Simulation summary

PBEsol predicts that orthorhombic IrRh2V [Ama2] has an E_form of -0.45 eV atom⁻¹.
PBEsol gives orthorhombic AuLa4Ru [Cmmm] (remark: without LO-TO splitting) a highest Γ-point phonon frequency of 149 cm-1.
LDA gives cubic CsRbS [F-43m] an E_form of -1.32 eV atom⁻¹.
MACE-MPA-0 (machine-learned potential) predicts that orthorhombic Ag2O4Se [Fddd] has an E_form of -0.61 eV atom⁻¹. In experiments on it, the formation enthalpy is -421 kJ/mol.